In the lab, undoped InGaO3 (β-Ga2O3 type, C2/m) shows a band gap of 3.3 eV (approximate). When Sn substituting for In in InGaO3 (R32) (1 in 8) is calculated with GGA-PBE, the calculated maximum bandgap in the neighbourhood of the Fermi energy is 1.177 eV and the calculated HOMO-LUMO energy gap ΔE_HL is 0.000 eV.
When a germanium atom occupying an arsenic lattice site in monoclinic Al4P2AsSb (Pm, No. 6) (1/4 substitution) is calculated with GGA-PBE, the calculated maximum bandgap in the neighbourhood of the Fermi energy is 0.495 eV and the calculated HOMO-LUMO energy gap ΔE_HL is 0.000 eV.
As measured, undoped BiSI (Pnma) has a band gap of 1.56 eV (experimental value quoted from Springer Materials). We ran r²SCAN+D3(BJ) on Se substituting for S in demicheleite-(I) (BiSI) (Pnma) (1 in 8) and found that its calculated maximum bandgap in the neighbourhood of the Fermi energy is 2.057 eV and its calculated HOMO-LUMO energy gap ΔE_HL is 2.057 eV.
We ran PBE+D3(BJ) on rhombohedral zinc indium aluminum sulfide ZnInAlS4 (R3m, No. 160) and found that its calculated maximum bandgap in the neighbourhood of the Fermi energy is 1.345 eV and its calculated HOMO-LUMO energy gap ΔE_HL is 1.345 eV.
We ran GGA-PBE on S substituting for P (site 1 of 5) in GaAl5P5As (Cm) (10% S) and found that its calculated maximum bandgap in the neighbourhood of the Fermi energy is 1.470 eV and its calculated HOMO-LUMO energy gap ΔE_HL is 0.000 eV.
We ran GGA-PBEsol on a sulfur atom occupying a nitrogen lattice site (next to 3 Si) in rhombohedral ordered Ge1.5Si1.5N4 (R3, No. 146) (1/16 substitution) and found that its calculated maximum bandgap in the neighbourhood of the Fermi energy is 2.012 eV and its calculated HOMO-LUMO energy gap ΔE_HL is 0.000 eV.
Measurements on undoped AlSb (zincblende, F-43m) find a band gap of 1.6 eV (0 K). When a neutral vacant aluminum site in cubic aluminium antimonide (AlSb) (F-43m, No. 216) (32-atom supercell) is calculated with HSEsol (remark: doubtful: the moment doesn't fit the electron count, so bands are partly filled on this k-mesh), the calculated maximum bandgap in the neighbourhood of the Fermi energy is 1.289 eV, the calculated HOMO-LUMO energy gap ΔE_HL is 0.000 eV, the net spin magnetization integrated over the cell is 0.718 μ_B and the maximum spin magnetic moment on a single atom is 0.040 μ_B.
We ran HSE on a phosphorus atom occupying a sulfur lattice site in tetragonal zinc cobalt sulfide ZnCo2S4 (I4_1/amd, No. 141) (1/16 substitution) and found that its calculated maximum bandgap in the neighbourhood of the Fermi energy is 1.196 eV and its calculated HOMO-LUMO energy gap ΔE_HL is 0.000 eV.
We ran HSE on a tellurium atom occupying a chlorine lattice site in monoclinic H4CoO2Cl2 (C2/m, No. 12) (12.5% Te-doped) (remark: doubtful) and found that its calculated maximum bandgap in the neighbourhood of the Fermi energy is 1.609 eV.
We ran HSEsol on orthorhombic tantalum niobium oxide TaNbO5 (Pmn2_1, No. 31) and found that its calculated maximum bandgap in the neighbourhood of the Fermi energy is 3.374 eV and its calculated HOMO-LUMO energy gap ΔE_HL is 3.374 eV.
We ran HSE06@PBE on a sulfur atom occupying a chlorine lattice site (site 4 of 4) in triclinic ordered Hf0.5Zr0.5Cl4 (P1, No. 1) (1/24 substitution) and found that its calculated maximum bandgap in the neighbourhood of the Fermi energy is 2.604 eV, its calculated HOMO-LUMO energy gap ΔE_HL is 2.015 eV, its net spin magnetization integrated over the cell is 1 μ_B and its maximum spin magnetic moment on a single atom is 0.414 μ_B.
In the lab, In2Ge2O7 (C2/m) shows a band gap of 4.43 eV. When pyrochlore indium digermanate is calculated with AM05, the calculated maximum bandgap in the neighbourhood of the Fermi energy is 1.073 eV and the calculated HOMO-LUMO energy gap ΔE_HL is 1.073 eV.